DFT results

Task: estimate the DFT-PBE result for Al2Ga2ScN5 in R3m (under 10 GPa).
Answer: directionally averaged hole effective mass (harmonic mean) 0.665 m₀

As measured, LiZnAs (F-43m) has a band gap of 1.51 eV (300 K, optical absorption edge).
Task: estimate the GW (G0W0 from LDA) result for half-Heusler lithium zinc arsenide.
Answer: calculated energy band gap 1.22 eV

Q: What does PBE+D3(BJ) give for Si3P4 in P63/m (under 2 GPa)?
A: The average volume per atom is 20.9 Å³/atom.

Experiment gives SrMg2 (P63/mmc) a = 6.43, c = 10.47 Å (C14 (MgZn2 type)).
Task: estimate the DFT-PBEsol result for C14 SrMg2 in P63/mmc (remark: doubtful: the k-mesh, or the interpolation on it, may be too coarse).
Answer: a 6.442 Å and cell parameter along the c axis 10.16 Å

Task: estimate the PET-OMat-S (machine-learned potential) result for an atomically thin sheet of lead selenite (biaxial in-plane strain ε = +1.5%).
Answer: strain energy 1.384 meV/atom and average in-plane stress (tensile positive) 0.344 N/m

Task: estimate the WC result for GaAlO3 in R-3 (remark: doubtful: it includes the strain energy of another functional's geometry).
Answer: ΔH_f -2.48 eV per atom

Q: What does MEAM (force field) give for MnFe3 in C2/m (+1% biaxial strain in the (001) plane)?
A: The strain energy is 1.125 meV/atom and the ⟨σ_∥⟩ (tension positive) is 1.454 GPa.

In experiments on TaGe2 (P6222), the volume is 15.79 Å³/atom (diffraction).
Q: What does DFT-PBE give for CrSi2-type tantalum digermanide?
A: The average volume per atom is 16.5 Å³/atom.